Simulation summary

HSE06 + spin-orbit coupling run on C₂H₆BaN₈O₄ in C2/c, mobile holes (h⁺) (remark: The holes are so heavy that they may hop rather than move in bands, which the calculation assumes) finished: Seebeck coefficient at 600 K and a carrier concentration of 1e+18 cm⁻³ = 777 uV/K, Seebeck coefficient at 600 K and a carrier concentration of 1e+19 cm⁻³ = 578 uV/K, Seebeck coefficient at 600 K and a carrier concentration of 1e+20 cm⁻³ = 380 uV/K, Seebeck coefficient at 600 K and a carrier concentration of 1e+21 cm⁻³ = 182 uV/K
r2SCAN+U and HSE06 run on Fe₂(HPO₃)F₂ in Pnma finished: electronic contribution to the dielectric constant = 2.77, ionic permittivity = 4.15, refractive index (RI) = 1.66, birefringence = 0.066, sub-bandgap reflectance = 0.062, clamped-ion polarisability = 9.00 Å³ per formula unit
DFT-HSE06 run on Zn₂SeS in R3m, Zn 2p3/2 finished: binding energy below the valence band edge = 1018.27 eV
r2SCAN+U run on LiSrCoF₆ in P2₁/c finished: vibrational Helmholtz energy A_vib at 50 K = 50 meV/atom, vibrational Helmholtz energy A_vib at 100 K = 47 meV/atom, vibrational Helmholtz energy A_vib at 200 K = 35 meV/atom, vibrational Helmholtz energy A_vib at 298 K = 13 meV/atom, vibrational Helmholtz energy A_vib at 600 K = -92 meV/atom, vibrational Helmholtz energy A_vib at 1000 K = -288 meV/atom
r2SCAN+U and PBEsol+U run on Ba₄Co₃NbO₁₂ in P1 finished: ν of the strongest IR band = 490 cm^-1, IIR of the strongest band = 2658 km/mol, total infrared intensity = 22486 km/mol, highest polar longitudinal optical phonon frequency = 790 cm^-1
DFT-r2SCAN run on AlTiNbO₆ in P4₂nm finished: maximum electronic contribution to the Pockels coefficient = 0.48 pm/V
r2SCAN+U run on NiSeO₄ in Cmcm finished: minimum selenium–oxygen bond distance d_min = 1.63 Å, minimum nickel–oxygen bond distance d_min = 2.01 Å
PBEsol+U run on In₂VO₅ in Pna2₁ finished: ν of the strongest IR band = 654 cm^-1, IIR of the strongest band = 1871 km/mol, total infrared intensity = 8847 km/mol, highest polar longitudinal optical phonon frequency = 791 cm^-1
r2SCAN+rVV10 run on CuAuAl₂Te₄ in I4̄, at 300 K finished: cutoff frequency for 50% of the phonon heat transport = 19 cm^-1, cutoff frequency for 90% of the phonon heat transport = 83 cm^-1
DFT-r2SCAN run on post-aragonite BaCO₃, at 300 K finished: lattice component of thermal conductivity (κl) = 1.4 W m-1 K-1, monoisotopic lattice thermal conductivity = 1.4 W m-1 K-1, κph with boundary scattering for 100 nm grains = 1.3 W m-1 K-1, phononic thermal diffusivity = 0.69 mm²/s, heat capacity at constant volume (Cv) = 2.06 MJ/(m³ K), heat-capacity-weighted anharmonic linewidth-to-frequency ratio in percent = 7.8; vs expt.: BaCO3 (Pnma): thermal conductivity = 2.3 W/(m K) (polycrystal, 99% dense, 308 K, steady state)
DFT-r2SCAN run on CuPS₃ in P4₂/mnm finished: highest phonon frequency ω_max = 591 cm^-1, highest LO phonon frequency at Γ = 591 cm^-1, DOS-weighted average phonon frequency ωav = 255 cm^-1, equivalent Debye temperature for the first phonon frequency moment = 490 K, largest gap in the phonon spectrum = 56 cm^-1, vibrational energy at 0 K = 47.5 meV/atom
r2SCAN + spin-orbit coupling run on YSc₅N₆ in C2/m, mobile holes (h⁺) (remark: The undoped crystal's own electrons and holes change the coefficient by 10 μV/K or more up to 10¹⁹ per cm³ at 600 K and up to 10²⁰ at 900 K, and the second set's often at heavier doping and lower temperature too. Those values, of which some even have their sign reversed, hang on the gap, and on giving electrons and holes the same relaxation time. r2SCAN usually makes a gap too narrow. HSE06 gives these bands a gap of 0.94 eV) finished: Seebeck coefficient at 300 K and a carrier concentration of 1e+18 cm⁻³ = 491 uV/K, Seebeck coefficient at 300 K and a carrier concentration of 1e+19 cm⁻³ = 299 uV/K, Seebeck coefficient at 300 K and a carrier concentration of 1e+20 cm⁻³ = 131 uV/K, Seebeck coefficient at 300 K and a carrier concentration of 1e+21 cm⁻³ = 35 uV/K
DFT-r2SCAN run on Nb₄NiSi in P4/mcc finished: Δa/a (%) per 1% ΔV/V = 0.34, Δc/c0 in percent at a ΔV/V0 of 1% = 0.31
DFT-r2SCAN run on NiGe₃P₄ in I4̄2m, at 300 K finished: cubic anharmonic force as a percentage of the harmonic force at classical thermal displacements = 16, four-phonon share of heat-carrying phonon scattering in per cent = 7, Wigner coherence term as a percentage of total κL = 0.00
r2SCAN+rVV10 run on Ag₂HgSnTeS₃ in Cm finished: minimum tin–sulfur bond distance d_min = 2.41 Å, minimum silver–sulfur bond distance d_min = 2.51 Å, minimum mercury–sulfur bond distance d_min = 2.61 Å, minimum mercury–tellurium bond distance d_min = 2.75 Å
r2SCAN + spin-orbit coupling run on BaMgSi in Pnma (remark: The undoped crystal's own electrons and holes change the coefficient by 10 μV/K or more up to 10¹⁸ per cm³ at 300 K, up to 10¹⁹ at 600 K and up to 10²⁰ at 900 K, and the second set's often at heavier doping and lower temperature too. Those values hang on the gap, and on giving electrons and holes the same relaxation time. r2SCAN usually makes a gap too narrow. HSE06 gives these bands a gap of 0.37 eV) finished: intrinsic conductivity per unit relaxation time (σ/τ) at T = 300 K = 0.020 ×10¹⁸ per Ω m s, intrinsic conductivity per unit relaxation time (σ/τ) at T = 600 K = 0.73 ×10¹⁸ per Ω m s, intrinsic conductivity per unit relaxation time (σ/τ) at T = 900 K = 3.1 ×10¹⁸ per Ω m s